Calculated properties

| crystal | symmetry | system | expt. | method | result |
|---|---|---|---|---|---|
| Al5GaN5As | P1 | +2.4% (001) biaxial strain | - | hybrid DFT (HSE06) | a 4.720 Å; b 5.727 Å; lattice constant c 6.447 Å; density ρ 3.880 g/cm3; average nearest-neighbour interatomic distance 1.962 Å; d_min(N–first shell) 1.912 Å |
| triclinic tetrathiafulvalene (C6H4S4) | - | at 0.5 GPa | C6H4S4 (P-1): a = 8.31, b = 12.78, c = 7.958 Å (100 K, X-ray diffraction, on the paper's own axes) | r²SCAN+D3(BJ) | a 7.676 Å; b 8.260 Å; lattice constant c 12.56 Å; density ρ 1.780 g/cm3; average nearest-neighbour interatomic distance 1.306 Å; d_min(C–first shell) 1.079 Å |
| CaMgNi4 | F-43m | - | - | DFT (PBEsol) | a 6.907 Å; density ρ 6.031 g/cm3; average nearest-neighbour interatomic distance 2.573 Å |
| L12 Pt3Ag | Pm-3m | +2.25% uniaxial strain along [111] | unstrained Pt3Ag (AuCu3 I type (L1_2), Pm-3m): a = 3.9 Å | DFT (r2SCAN) | a 3.984 Å; density ρ 18.21 g/cm3; average nearest-neighbour interatomic distance 2.789 Å; d_min(Ag–first shell) 2.789 Å; distance from silver to the furthest atom in its first coordination sphere 2.845 Å; ⟨ε_⊥⟩ -0.704 % |
| indium gallium sulfide (In2GaS) | Cmcm | -3% (010) biaxial strain | - | DFT (r2SCAN) | a 4.020 Å; b 22.18 Å; lattice constant c 3.919 Å; density ρ 6.301 g/cm3; average nearest-neighbour interatomic distance 2.754 Å; d_min(S–first shell) 2.688 Å |
| Te2SeSO8 | Cm | under uniaxial strain of -2.4% in the [100] direction | - | hybrid DFT (HSE06) | a 12.83 Å; b 6.643 Å; lattice constant c 4.518 Å; density ρ 4.478 g/cm3; average nearest-neighbour interatomic distance 1.703 Å; d_min(O–first shell) 1.503 Å |
| ZnInAsSe | R3m | +1.5% (0001) biaxial strain | - | hybrid DFT (HSE06) | a 4.264 Å; lattice constant c 20.23 Å; density ρ 5.225 g/cm3; average nearest-neighbour interatomic distance 2.521 Å; d_min(As–first shell) 2.447 Å; distance from arsenic to the furthest atom in its first coordination sphere 2.605 Å |
| strontium lanthanum iron oxide (Sr2LaFe3O9) | P-3m1 | -1% (0001) biaxial strain | - | DFT (r2SCAN) | a 5.395 Å; lattice constant c 6.705 Å; density ρ 6.148 g/cm3; average nearest-neighbour interatomic distance 2.068 Å; d_min(Fe–first shell) 1.907 Å; distance from iron to the furthest atom in its first coordination sphere 1.924 Å |
| aluminum indium antimonide (AlIn2Sb3) | Imm2 | under uniaxial strain of -2% in the [100] direction | - | DFT (r2SCAN) | a 5.858 Å; b 35.36 Å; lattice constant c 6.102 Å; density ρ 6.536 g/cm3; average nearest-neighbour interatomic distance 2.909 Å; d_min(Al–first shell) 2.804 Å |
| FeAlO4 | I41md | - | - | DFT (r2SCAN) | a 6.173 Å; lattice constant c 5.615 Å; density ρ 4.558 g/cm3; average nearest-neighbour interatomic distance 1.819 Å |
| Heusler CeAu2In | - | - | a = 7.09 Å (Heusler type, 298 K, cubic cell doubled relative to CsCl cell) | DFT (PBEsol) | a 7.002 Å; density ρ 12.56 g/cm3; average nearest-neighbour interatomic distance 3.032 Å |
| strontium tantalum oxide (SrTaO3) | I4/mcm | under uniaxial strain of +1% in the [110] direction | - | DFT (r2SCAN) | a 5.724 Å; lattice constant c 8.069 Å; density ρ 7.953 g/cm3; average nearest-neighbour interatomic distance 2.171 Å; d_min(O–first shell) 2.017 Å; distance from oxygen to the furthest atom in its first coordination sphere 2.039 Å |
| iridium germanide (Ir8Ge) | I4/mmm | - | - | DFT (r2SCAN) | a 8.156 Å; lattice constant c 3.889 Å; density ρ 20.67 g/cm3; average nearest-neighbour interatomic distance 2.683 Å; d_min(Ge–first shell) 2.697 Å; distance from germanium to the furthest atom in its first coordination sphere 2.765 Å |
| Cd2Zn4SSe5 | Cm | - | - | hybrid DFT (HSE06) | a 13.59 Å; b 4.092 Å; lattice constant c 11.65 Å; density ρ 5.179 g/cm3; average nearest-neighbour interatomic distance 2.460 Å; angle between the a and c axes of the conventional cell 115.4 deg |
| Mg2Pt4B | Cmmm | at 3 GPa | - | DFT (r2SCAN) | a 4.151 Å; b 11.83 Å; lattice constant c 4.184 Å; density ρ 13.58 g/cm3; average nearest-neighbour interatomic distance 2.287 Å; d_min(B–first shell) 2.075 Å |
| Ag7Cu | P4/mmm | +1% biaxial strain in the (110) plane | - | DFT (r2SCAN) | a 2.907 Å; lattice constant c 15.78 Å; density ρ 10.20 g/cm3; average nearest-neighbour interatomic distance 2.804 Å; d_min(Cu–first shell) 2.666 Å; distance from copper to the furthest atom in its first coordination sphere 2.907 Å |